DFT results

HSE06 hybrid DFT run on Os2SbAsTe2 in P21 finished: computed least direct gap = 1.72 eV
r2SCAN meta-GGA run on UPt in Cmcm, #63 finished: volume = 23 Å³/atom [experimental value: volume 21.93 Å³/atom (diffraction)]
r2SCAN meta-GGA run on CsICl in I4/mmm, #139 finished: density = 3.54 g/cm³, energy above competing phases = -7 meV/atom, cohesive energy = 2.60 eV/atom
r²SCAN+U fit to orders, mean field run on CoF3 in C2221, transition: Néel finished: mean-field Néel temperature by the fit to orders = 435 K